Simulation summary

At the PBE level, ordered Ga0.5Al0.5As (Pmn2_1, orthorhombic) shows a computed smallest valence-to-conduction band gap at the same k-point of 0.940 eV. According to PBE0@PBE, a 2D slab of MoSSe (P-3m1, trigonal) (3 layers) has a computed smallest valence-to-conduction band gap at the same k-point of 2.208 eV. At the HSEsol level, the (110) surface of zinc-blende GaAs (F-43m) (16.1 Å film) shows a computed smallest valence-to-conduction band gap at the same k-point of 1.626 eV. As measured, bulk GaAs (cubic, F-43m) has a band gap of 1.35 eV. According to HSEsol, the (111) surface of cubic Ag2O (Pn-3m) (8.1 Å film) has a computed smallest valence-to-conduction band gap at the same k-point of 1.582 eV. Measurements on bulk Ag2O (Pn-3m) find a band gap of 1.4 eV. At the HSE06@PBE level, Bi2InSbS2Te4 (Pm, monoclinic) shows a computed smallest valence-to-conduction band gap at the same k-point of 0.847 eV. At the HSE06@PBE level, the (110) facet of sinoite (Si2N2O) (14.2 Å film) shows a computed smallest valence-to-conduction band gap at the same k-point of 5.463 eV. At the HSE06@PBE level, a (110)-cut slab of CdSe (about 9 Å thick, with Te for the outermost Se) shows a computed smallest valence-to-conduction band gap at the same k-point of 1.952 eV. According to HSE06@PBE, the rocksalt RbH(110) surface (Fm-3m, cubic) (8.4 Å film) has a computed smallest valence-to-conduction band gap at the same k-point of 3.550 eV. When bulk RbH (Fm-3m) is measured, the band gap is 4.91 eV (powder, optical transmission).